DFT results

Formula & Space group & Case & Theory & Mean atomic volume [Å³ per atom] & lab value \\
\hline
cubic CoSe2 & Pa-3 & - & SevenNet-0 (machine-learned potential) & 17 & volume = 16.76 Å³/atom (diffraction) \\
columbium & Fm-3m, no. 225 & - & PBE & 19 & Nb (Im-3m): volume = 18.07 Å³/atom (diffraction) \\
calcite-type vanadium(III) borate & - & +2.4% biaxial strain in the (0001) plane & PET-OMat-S (machine-learned potential) & 10 & unstrained VBO3 (R-3c): volume = 8.64 Å³/atom (diffraction) \\
HfVO4 & Pmn21, no. 31 & - & PBEsol & 11 & - \\
orthorhombic Cu2GeSe3 & Imm2 & - & r2SCAN & 22 & Cu2GeSe3 (Cc): volume = 21.48 Å³/atom (293 K, diffraction) \\
ScInO3 & R3c, no. 161 & at 12 GPa & r2SCAN & 12 & - \\
antiperovskite CdCNi3 & - & - & LDA & 11 & - \\
zinc tin nitride & R3m, no. 160 & - & PET-OMat-S+D3(BJ) (machine-learned potential) & 14 & - \\
Zn4STe2Se & Pmm2, no. 25 & - & LDA & 23 & - \\
α-divanadium pentoxide & Pmmn, no. 59 & -1.2% biaxial strain in the (001) plane & r2SCAN & 13 & unstrained V2O5 (Pmmn): volume = 12.91 Å³/atom (diffraction) \\
Zr2Nb3C2N3 & R3m & +1% biaxial strain in the (11-20) plane & PBEsol & 11 & - \\
barium hexafluorostannate & R-3, no. 148 & - & PBE & 23 & - \\
Ga2NAs & P3m1, no. 156 & +0.5% biaxial strain in the (10-10) plane & PET-OMAD-S (machine-learned potential) & 17 & - \\
cubic BaTiO3 & Pm-3m & +1.2% biaxial strain in the (001) plane & SCAN & 13 & unstrained BaTiO3 (Pm-3m): volume = 12.86 Å³/atom (diffraction) \\
ruthenium monosilicide & F-43m, no. 216 & - & PBEsol & 18 & - \\
HfZrCN & P4/mmm, no. 123 & at 4.5 GPa & PBEsol & 12 & - \\
Hf4Zr3N7 & R-3m, no. 166 & - & PET-OMAD-S (machine-learned potential) & 12 & - \\
Sn2FeNbO6 & Pmm2, no. 25 & - & rev-vdW-DF2 & 14 & - \\
SmCo4B4 & P42/n & - & PBE & 10 & - \\
HfNbN2 & P-6m2, no. 187 & - & MACE-MPA-0 (machine-learned potential) & 11 & - \\
zirconium silicon telluride & P4/nmm, no. 129 & - & MACE-MPA-0+D3(BJ) (machine-learned potential) & 20 & volume = 21.66 Å³/atom (295 K, diffraction) \\
InGa2B2P5 & I-4m2, no. 119 & - & LAK & 18 & - \\
hawleyite (cadmium monosulfide) & - & - & r²SCAN+D3(BJ) & 25 & volume = 24.81 Å³/atom (diffraction) \\
WNiSi & Amm2 & - & PBEsol & 12 & - \\
TaMo2ReS8 & P2/m, no. 10 & at 1.5 GPa & rev-vdW-DF2 & 17 & - \\
cubic perovskite strontium titanium trioxide & - & - & r2SCAN & 12 & volume = 11.85 Å³/atom (diffraction) \\
TaZr2N3 & I4/mmm, no. 139 & +4.5% uniaxial strain along [100] & r2SCAN & 12 & - \\
RbHgBr3 & Pm-3m, no. 221 & - & LDA & 32 & - \\
titanium(IV) oxide & Fd-3m, no. 227 & -0.8% uniaxial strain along [001] & PET-MAD-S 1.6 (machine-learned potential) & 24 & unstrained TiO2 (P42/mnm): volume = 10.41 Å³/atom (diffraction) \\
PdHg2Zn & Pmm2, no. 25 & - & PBEsol & 17 & - \\
Mg2In2O5 & P63/mmc, no. 194 & -2% biaxial strain in the (11-20) plane & r2SCAN & 13 & - \\
La4TiCAs4 & P-6m2, no. 187 & at 4 GPa & PET-OMat-S (machine-learned potential) & 30 & - \\